Simulation summary

crystal	symmetry	system	experiment	functional	atomic volume [Å³/atom]
InNi2Sb	Fm-3m, No. 225	at 8 GPa	-	PBE	15.5
Ba2HfO6Ti	Fm-3m, No. 225	-	-	SevenNet-l3i5 (machine-learned potential)	14.0
Nb2O6PbSr	P4/mmm, No. 123	-	-	PBE	13.5
FeSb (iron monoantimonide)	Cmcm, No. 63	-	-	PW91	18.4
Al2PAs	P-4m2	-	-	PET-OMAD-S (machine-learned potential)	21.6
Ge4Mo3Si4V	Imm2, No. 44	-	-	PBE	14.3
GeO8Si2Sn	P3, No. 143	at 6 GPa	-	r2SCAN	16.0
face-centered cubic elemental ruthenium	-	-	Ru (P63/mmc): volume = 13.57 Å³/atom (diffraction)	WC	13.4